Ti₂MoFe [P2/m, no. 10]
functional: MACE-MPA-0 (machine-learned potential)
formation energy from the elements: -0.08 eV/atom

Zr6PtZn [Pm-3]
functional: DFT (r2SCAN)
density of states N(E) averaged over approximately E_F ± 0.2 eV: 1.173 states/eV per atom

Al₃As₂Sb [P3m1, no. 156], -4.5% biaxial strain in the (11-20) plane
functional: PBE+D3
cell volume per atom: 23.8 A^3/atom

cesium silver antimony chloride double perovskite [Fm3̄m, no. 225], +2% biaxial strain in the (110) plane, other dimensions held
functional: DFT-LDA
computed minimum direct energy gap: 2.110 eV

sulvanite Cu3NbSe4 [P-43m]
functional: hybrid DFT (HSE06)
computed minimum direct energy gap: 2.734 eV
expt.: smallest direct gap 2.45 eV (powder, optical absorption)

Pb₂SnS₂Se [Imm2, no. 44], -3% biaxial strain in the (001) plane
functional: MACE-MPA-0 (machine-learned potential)
strain energy per atom: 12.80 meV atom⁻¹
half-trace of the in-plane stress tensor (compression negative): -2.505 GPa

schafarzikite (FeSb₂O₄)
functional: DFT (PBE)
mass density: 5.377 g cm⁻³
mean nearest-neighbour distance: 2.013 angstrom
a: 8.702 angstrom
unit-cell parameter c: 5.928 angstrom
⟨d_NN⟩ (Fe site, 6-fold coordination): 2.128 angstrom
expt.: density 5.53 g/cm³ (schafarzikite, single crystal), a = 8.609, c = 5.917 Å (tetragonal)

V2AlC MAX phase [P63/mmc], +1% uniaxial strain along [0001]
functional: DFT (r2SCAN)
a: 2.879 angstrom
unit-cell parameter c: 13.25 angstrom
mass density: 4.919 g cm⁻³
mean nearest-neighbour distance: 2.193 angstrom
shortest center-to-vertex distance in the V coordination polyhedron: 2.010 angstrom
longest V bond length in the first coordination shell: 2.010 angstrom
expt.: unstrained V2AlC (MAX phase, P63/mmc): a = 2.91, c = 13.19 Å; unstrained V2AlC (P63/mmc): density 4.81 g/cm³ (polycrystal)

ordered Hg₀.₅Zn₀.₅Se [R3m, no. 160], on the lattice of HgZnS2
functional: DFT (PBE)
computed band gap E_g: 0.00 eV

CuMnSe2 [R-3m]
functional: DFT (PBE)
cell volume per atom: 18.1 A^3/atom

ZrHfSiO₆ [P222₁, no. 17], P2221 order with 0% unlike pairs
functional: hybrid DFT (HSE06)
remark: doubtful: it includes the strain energy of another functional's geometry
energy difference ΔE with respect to the P2 ordered configuration: 0.098 meV atom⁻¹

AlBNAs [P6̄m2, no. 187], -0.5% biaxial strain in the (0001) plane
functional: HSE06@PBE
computed band gap E_g: 1.00 eV

B2 MgAg, +3% uniaxial strain along [110]
functional: PBE+SOC
cell volume per atom: 19.0 A^3/atom
expt.: unstrained MgAg (Pm-3m): volume 17.64 Å³/atom (diffraction)

Co₃NiSi₈ [I4/mmm, no. 139], +2% biaxial strain in the (001) plane, other dimensions held
functional: GFN1-xTB (tight binding)
strain energy per atom: 10.14 meV atom⁻¹
half-trace of the in-plane stress tensor (compression negative): 5.431 GPa

Bi₃InSe₃Te₃ [R3m, no. 160]
functional: r²SCAN+D4
remark: doubtful: it includes the strain energy of another functional's geometry
formation energy from the elements: -0.37 eV/atom

AuPd₂NiSi₄ [Pm, no. 6]
functional: DFT (PBEsol)
density of states N(E) averaged over approximately E_F ± 0.4 eV: 0.346 states/eV per atom

MoSe2, sheet
functional: HSE06@PBE
E_vac − E_VBM: 5.39 eV

CdZnSSe [P3m1], at 6 GPa
functional: DFT-LDA
cell volume per atom: 21.2 A^3/atom

SrCaHfMnO₆ [Pmmm, no. 47]
functional: DFT (PBEsol)
remark: doubtful
density of states N(E) averaged over approximately E_F ± 0.2 eV: 0.053 states/eV per atom
spin polarization P close to the Fermi level: 99.79 %

MnCoPtNi₅ [Immm, no. 71]
functional: PET-OMat-S (machine-learned potential)
remark: without LO-TO splitting
highest-frequency Γ mode without LO–TO splitting: 273 cm^-1

A15 V3Pb [Pm-3n], -1.6% uniaxial strain along [111]
functional: DFT (PBE)
a: 5.019 angstrom
mass density: 9.458 g cm⁻³
mean nearest-neighbour distance: 2.584 angstrom
shortest center-to-vertex distance in the V coordination polyhedron: 2.510 angstrom
longest V bond length in the first coordination shell: 3.151 angstrom
⟨ε_⊥⟩: 0.763 %
expt.: unstrained V3Pb (A15, Pm-3n): a = 4.937 Å

TiSn₃S₈ [R3̄m, no. 166]
functional: DFT (PBE)
Debye temperature (elastic): 281.9 K

SiO2 [I41/amd]
functional: vdW-DF-C09
remark: doubtful: it includes the strain energy of another functional's geometry
formation energy from the elements: -2.77 eV/atom
expt.: SiO2 (phase not stated): formation enthalpy -910.7 kJ/mol (298 K)

VO₂ (vanadium dioxide), free-standing 2D crystal
functional: DFT (PBE)
density of states N(E) averaged over approximately E_F ± 0.2 eV: 0.503 states/eV per atom
spin polarization P close to the Fermi level: -65.84 %
maximum spin magnetic moment on a single atom: 0.585 μB

YGaO₃ [R3c, no. 161]
functional: MACE-MPA-0 (machine-learned potential)
elastic constant C44: 58.06 GPa

CaAuAs [P6₃/mmc, no. 194], -1% biaxial strain in the (10-10) plane
functional: DFT (PBEsol)
strain energy per atom: 1.606 meV atom⁻¹
half-trace of the in-plane stress tensor (compression negative): -1.152 GPa

Co4NiIrCu2 [P2/m]
functional: DFT-LDA
cell volume per atom: 10.9 A^3/atom

NbTi₃C₄ [R3̄m, no. 166], +1% biaxial strain in the (0001) plane
functional: MACE-MPA-0 (machine-learned potential)
strain energy per atom: 3.652 meV atom⁻¹
half-trace of the in-plane stress tensor (compression negative): 5.454 GPa

ordered Sc₀.₅In₀.₅N [R3̄m, no. 166], +0.5% biaxial strain in the (0001) plane
functional: DFT (PBE)
out-of-plane strain ε_⊥ for the (0001) orientation: -0.247 %

alpha-manganese(II) telluride, -4.5% uniaxial strain along [0001], other dimensions held
functional: DFT-LDA
remark: doubtful
density of states N(E) averaged over approximately E_F ± 0.2 eV: 0.456 states/eV per atom

NaSr₂O₆I [Fm3̄m, no. 225]
functional: DFT (PBEsol)
remark: doubtful
directional harmonic mean hole mass ⟨1/m_h*⟩⁻¹: 1.409 m0

In2GeSnO7 [Cm]
functional: MACE-MPA-0 (machine-learned potential)
cell volume per atom: 14.3 A^3/atom